Computed values

Crystal	Symmetry	Case	Method	Remark	Calculated bandgap [eV]	lab value
BaAu3Bi3	P63/m	-	HSE06	-	0.0	-
Sn2GeSi3C2	Pmm2	-	TM	-	0.0	-
AgAsO2	C2	-	HSE06	-	3.6	-
Zr3NbC2N2	P-6m2	-	PBEsol	-	0.0	-
MgLa2Y	I-4m2	-	r²SCAN	-	0.0	-
YPdNiIn	F-43m	(110) surface, 7.0 Å film	HSEsol+SOC	-	0.0	-
HfZrPtSe6	Cm	nanosheet, 2 monolayers	HSE06	-	1.3	-
InAl3As2Sb2	R3m	(11-20) surface plane, 8.5 Å thin film	HSE06	-	1.5	-
Sc3Au2CuZn3	P-62m	-	r²SCAN	-	0.0	-
Mn	Pm-3n	-	PBEsol	-	0.0	Mn (phase not stated): band gap 0 eV (a metal, no gap)
Zn2SnSiP4	C2	-	HSE06	-	2.1	-
Ca2In2Bi3	-	(001) film, about 10 Å thick ({0001} on the underlying hexagonal axes), with Cd for the outermost In	LDA	-	0.0	-
Nb2Ru3In	P4/mmm	-	HSE06	-	0.0	-
CaSn2S5	Pmmn	-	evGW0@r2SCAN	-	2.8	-
Hf4CuGa	P4/mcc	(101) surface plane, 8.1 Å thin film	PBEsol	-	0.0	-
Ca2PdAu	-	(110) slab, ≈10 Å thick, Ca → Ba substitution at the outermost Ca sites	PBEsol	-	0.0	-
CaLaPdAu	F-43m	-	r2SCAN+SOC	-	0.0	-
Cd3Hg3S4Se2	P1	-	sX-LDA	-	0.7	-
Mn3SnC	Cmcm	-	PBEsol	-	0.0	Mn3SnC (Pm-3m): band gap 0 eV (a metal, no gap)
Co2Pt4CuAl	Cm	(010) surface plane, 6.8 Å thin film	HSE06	-	0.0	-
LaZn2In	-	(001) slab, with a thickness of about 8 Å, orientation given in the ordered crystal's own axes	HSE06	-	0.0	-
Ag5Cd	C2/m	-	WC	-	0.0	-
Pd2NiAu	R-3m	-	HSE12s	-	0.0	-
CsVMo2O8	-	(10-10) slab, ≈15 Å thick, Mo → Cr substitution at the outermost Mo sites	HSE06	doubtful	0.3	-